Q: What does HSE12+SOC give for cubic intermetallic Ba2ZnSn (Fm-3m, no. 225)?
A: The calculated smallest direct gap is 0.411 eV.

Task: estimate the B3PW91 result for orthorhombic gallium aluminum arsenide (GaAl2As3) (C222, no. 21) (keeping the GaAl2P3 lattice).
Answer: calculated smallest direct gap 2.352 eV

Q: What does TASK give for tetragonal sodium lithium indium telluride (NaLiIn2Te4) (I-4, no. 82) (+3% shear deformation between [001] and [100])?
A: The calculated smallest direct gap is 2.511 eV.

Task: estimate the HSE06+D3(BJ) result for trigonal MoW3S5Se3 (P3m1, no. 156) (+1.6% uniaxial strain parallel to [11-20]).
Answer: calculated smallest direct gap 1.630 eV, energy relative to the unstrained cell 3.381 meV/atom and uniaxial stress, positive in tension 3.792 GPa

Q: What does HSE06 give for rhombohedral barium strontium vanadium oxide (Ba2SrV2O8) (R-3m, no. 166)?
A: The calculated smallest direct gap is 5.663 eV.

Q: What does LDA (VWN) give for LuSbI6 (C2)?
A: The calculated smallest direct gap is 2.486 eV.

Task: estimate the rVV10 result for monoclinic CdTlFCl2 (P2_1/m, no. 11).
Answer: calculated smallest direct gap 3.310 eV

Task: estimate the DD-r²SCANH result for Rb2SBr4I2 (C2/m).
Answer: calculated smallest direct gap 2.359 eV

Task: estimate the WC result for orthorhombic NaBO2 (Cmc2_1, no. 36) (+3% uniaxial strain parallel to [010]).
Answer: calculated smallest direct gap 4.476 eV

Task: estimate the HSE06@PBE result for B1 CsF (+0.8% uniaxial strain parallel to [001]).
Answer: calculated smallest direct gap 7.714 eV

Q: What does PBEsol+D3(BJ) give for orthorhombic Cd5Se3Te2 (Imm2, no. 44)?
A: The calculated smallest direct gap is 0.356 eV.
Experimentally, CdSe0.6Te0.4 (hexagonal, P63mc) has a band gap of 1.55 eV (film, optical absorption).

Q: What does PBEsol+D3(BJ) give for Na3H2F (Immm) (at 1.5 GPa)?
A: The calculated smallest direct gap is 4.931 eV.

Q: What does HSE06 give for aluminum nitride (AlN) (+4.5% shear deformation between [1-100] and [11-20])?
A: The calculated smallest direct gap is 5.604 eV.
When unstrained AlN (adamantine, P63mc) is measured, the band gap is 6.2 eV (300 K).

Task: estimate the N12-SX result for monoclinic Zn3Mg3S2Te3Se (Cm, no. 8) (+2% uniaxial strain parallel to [010]).
Answer: calculated smallest direct gap 2.669 eV

Q: What does M06-HF give for CaCd2Sb2 (P-3m1) (at 2 GPa)?
A: The calculated smallest direct gap is 5.552 eV.

Task: estimate the HSE06 result for tetragonal Li2RbSeCl (I4mm, no. 107) (keeping the CsLi2SeCl lattice).
Answer: calculated smallest direct gap 3.802 eV

Q: What does GW (G0W0 from r²SCAN) give for rhombohedral zirconium sulfide (ZrS2) (R-3m, no. 166) (-1% isotropic strain within the (0001) plane)?
A: The calculated smallest direct gap is 2.620 eV.

Q: What does HSE06 give for trigonal potassium strontium bismuth iodide (KSrBiI6) (P312, no. 149)?
A: The calculated smallest direct gap is 3.738 eV.

Q: What does PBEsol give for orthorhombic barium cadmium oxide (BaCd2O3) (Immm, no. 71)?
A: The calculated smallest direct gap is 0.533 eV.

Q: What does WC give for rhombohedral BaSiF6 (R-3, no. 148)?
A: The calculated smallest direct gap is 7.875 eV.

Q: What does CAM-B3LYP give for LiCa2NS (P4/mmm)?
A: The calculated smallest direct gap is 5.049 eV and the median energy of the optical transitions is 10.03 eV.

Task: estimate the GLLB-SC result for trigonal Y2O2Se (P-3m1, no. 164) (+3.6% biaxial strain in (0001), no Poisson relaxation).
Answer: calculated smallest direct gap 4.479 eV

Task: estimate the DD-r²SCANH result for corundum-type In2S3 (-0.5% isotropic strain within the (10-10) plane).
Answer: calculated smallest direct gap 2.049 eV
When unstrained In2S3 (β, I41/amd) is measured, the smallest direct gap is 2.03 eV (300 K, optical).

Q: What does HSE06 give for KInF2Cl2 (P4/mmm)?
A: The calculated smallest direct gap is 5.056 eV and the median energy of the optical transitions is 11.84 eV.

Q: What does HSE06 give for monoclinic zirconium oxide (ZrO2) (C2/m, no. 12) (keeping the TiO2 lattice)?
A: The calculated smallest direct gap is 5.604 eV.
In experiments on unstrained ZrO2 (monoclinic, P21/c), the smallest direct gap is 5.3 eV (electron energy loss spectroscopy).

Task: estimate the HSE06+D3 result for Ar (Pm-3n) (at 1.5 GPa).
Answer: calculated smallest direct gap 10.17 eV
As measured, Ar (Fm-3m) at ambient pressure has a band gap of 14.15 eV.

Task: estimate the vdW-DF-cx result for tetragonal indium gallium aluminum nitride (InGaAl2N4) (I-4, no. 82).
Answer: calculated smallest direct gap 2.238 eV

Q: What does HSE06 give for rhombohedral Cd2Pb2S3Te (R3m, no. 160)?
A: The calculated smallest direct gap is 1.714 eV.

Task: estimate the HSE06 result for orthorhombic tin platinum sulfide (SnPtS4) (Imma, no. 74).
Answer: calculated smallest direct gap 1.995 eV

Task: estimate the DD-r²SCANH result for MgTiIrGa (F-43m) (+2% uniaxial strain along [111]).
Answer: calculated smallest direct gap 1.544 eV

Task: estimate the GW (G0W0 from HSE06) result for monoclinic Ga2Cu2Se3S (C2, no. 5) (under 4 GPa).
Answer: calculated smallest direct gap 1.765 eV
In experiments on CuGaS0.5Se1.5 (alloy, I-42d) at ambient pressure, the band gap is 1.87 eV (experimental value quoted from Samanta).

Task: estimate the HSE06 result for tetragonal ZnAgSbO4 (I-4, no. 82).
Answer: calculated smallest direct gap 2.287 eV